First-principles data

Crystal  Space group  Case  Functional  Result  observed
Ni3Y2S2  R-3m  -  DFT-r2SCAN  enthalpy of formation -0.91 eV atom⁻¹  -
TiNb₂C₃  P3̄m1, trigonal  -  PET-MAD-S 1.6 (machine-learned potential)  enthalpy of formation -0.83 eV atom⁻¹  -
ZrGa₃  I4/mmm, tetragonal  -  DFT-PBEsol  phonon-induced electrical resistivity parallel to the basal plane at 300 K 12.84 μΩ cm; c-axis ρe-ph at 300 K 13.74 μΩ cm; λe-ph 0.282; electron MFP at 300 K 12.31 nm  -
KYS2  R-3m  at 2 GPa  DFT-r2SCAN  atomic volume 24.9 Å³/atom  KYS2 (R-3m) at ambient pressure: volume = 25.54 Å³/atom (293 K, diffraction)
ScGaAl₂N₄  P4mm, tetragonal  -  DFT-PBE  atomic volume 9.7 Å³/atom  -
MgZnSe2  P3m1  -  DFT-r2SCAN  atomic volume 24.5 Å³/atom  -
CsCl-type YZn  -  -  DFT-PBEsol  lattice constant a 3.519 Å; density 5.879 g/cm3; average distance from each atom to its closest neighbor 3.048 Å; average distance d_avg from Zn to the 8 nearest atoms 3.048 Å  a = 3.577 Å
BaZn  R-3m  -  PET-OMAD-S (machine-learned potential)  compression modulus 23 GPa  -